Within HSE06, monoclinic NaAsS₂ (space group #6) is found to have a computed VBM–CBM gap of 0.88 eV. As measured, NaAsS2 (P21/c) has a band gap of 2.23 eV.
tetragonal HgAg₂SiSe₄ (space group #121) (shear strain of +4.5% between the [110] and [001] directions) was studied in HISS, where its computed VBM–CBM gap equals 1.32 eV.
Within rSCAN, monoclinic Sn₇Se₂Te₅ (space group #12) (shear strain of +4.5% between the [100] and [010] directions) is found to have a computed VBM–CBM gap of 0.00 eV.
Within r²SCAN, tetragonal GaPtZr₄ (space group #97) is found to have a computed VBM–CBM gap of 0.00 eV.
Within DD-RSH-CAM, trigonal TiAgNaF₆ (space group #149) is found to have a computed VBM–CBM gap of 8.60 eV.
orthorhombic V₃CN₂ (space group #46) was studied in HSE06, where its computed VBM–CBM gap equals 0.00 eV.
hexagonal CdCuLu (space group #194) was studied in MS0, where its computed VBM–CBM gap equals 0.00 eV.
BaSr2Ca3Mg6 (space group C2/m) was studied in TM, where its computed VBM–CBM gap equals 0.00 eV.
hexagonal CdSnSe₂ (space group #186) was studied in sX-LDA, where its computed VBM–CBM gap equals 0.57 eV.
trigonal SnZrSSe₃ (space group #156) (P = 0.5 GPa) was studied in r²SCAN+D3(BJ), where its computed VBM–CBM gap equals 0.80 eV.
Within HSE06, GaInO₃ II (shear strain of +1.5% between the [0001] and [112̄0] directions) is found to have a computed VBM–CBM gap of 3.27 eV. Experiment gives unstrained GaInO3 (β-Ga2O3 type, C2/m) a band gap of 3.3 eV (approximate).
Within r²SCAN, orthorhombic AlIn₃NSb₃ (space group #38) (shear strain of +1.5% between the [010] and [001] directions) is found to have a computed VBM–CBM gap of 0.00 eV.
orthorhombic Hf₂PbSrO₆ (space group #44) was studied in HSE06, where its computed VBM–CBM gap equals 4.66 eV.
Within optB86b-vdW, orthorhombic HfSnO₄ (space group #31) is found to have a computed VBM–CBM gap of 2.40 eV.
orthorhombic Ge₃SiO₈ (space group #47) was studied in GLLB-SC, where its computed VBM–CBM gap equals 4.42 eV.
Within MS1, tetragonal Al₃Mo₈B (space group #89) is found to have a computed VBM–CBM gap of 0.00 eV.
hexagonal FeVSb (space group #194) (uniaxially strained by +3% along [11̄00]) was studied in PBEsol, where its computed VBM–CBM gap equals 0.00 eV.
Within DD-r²SCANH, hexagonal SiGe (space group #187) (shear strain of +3.6% between the [0001] and [112̄0] directions) is found to have a computed VBM–CBM gap of 0.83 eV. Experimentally, Si0.5Ge0.5 (alloy, amorphous) has an optical gap of 1.45 eV (film, hydrogenated a-Si,Ge:H, about 50 at.% Ge, glow discharge, Tauc plot).
trigonal Pb₃SSeTe (space group #156) was studied in WC, where its computed VBM–CBM gap equals 0.18 eV.
monoclinic AlYLi₂SeS₃ (space group #6) (lattice parameters set to Li₂YScSeS₃ values) was studied in vdW-DF-cx, where its computed VBM–CBM gap equals 1.33 eV.
tetragonal CaKAs (space group #129) was studied in HSE06, where its computed VBM–CBM gap equals 2.02 eV.
Within r²SCAN, SnGe (space group P-6m2) is found to have a computed VBM–CBM gap of 0.00 eV.
Within HSE06, tetragonal RuK₂O₂Cl₄ (space group #139) is found to have a computed VBM–CBM gap of 3.18 eV.
eta-AuSn4 (space group Ccce) (+1.6% biaxial strain in the (010) plane) was studied in HSE06, where its computed VBM–CBM gap equals 0.00 eV.
tetragonal Co₂AgTa (space group #123) (lattice parameters set to TaAgAl₂ values) was studied in HISS+SOC, where its computed VBM–CBM gap equals 0.00 eV.
orthorhombic tridymite (silica) (space group #20) (-0.5% biaxial strain parallel to (001)) was studied in HSE06, where its computed VBM–CBM gap equals 7.41 eV. Experiment gives unstrained SiO2 (quartz, P3121) a band gap of 9.0 eV (approximate).
Within TASK, RbK2TlBr4 (space group P2/m) (+3.6% biaxial strain in the (001) plane) is found to have a computed VBM–CBM gap of 5.82 eV.
tetragonal AgCuCa₁₀ (space group #139) (under biaxial strain of +2.4% in the (110) plane, other dimensions fixed) was studied in r²SCAN+rVV10, where its computed VBM–CBM gap equals 0.00 eV.
Within HSE06, hexagonal Nb₄B₂SnSb (space group #187) (lattice parameters set to Nb₄B₂SnAs values) is found to have a computed VBM–CBM gap of 0.00 eV.
InAl4SbAs4 (space group R3m) (+1% biaxial strain in the (11-20) plane, other dimensions held) was studied in HSEsol+SOC, where its computed VBM–CBM gap equals 1.05 eV.
Within M06-SX, trigonal Pt₂ZrS₂Te₄ (space group #156) is found to have a computed VBM–CBM gap of 0.00 eV.
orthorhombic zinc sulfide (space group #59) was studied in HSE06, where its computed VBM–CBM gap equals 3.32 eV. When ZnS (phase not stated) is measured, the band gap is 3.6 eV (bulk).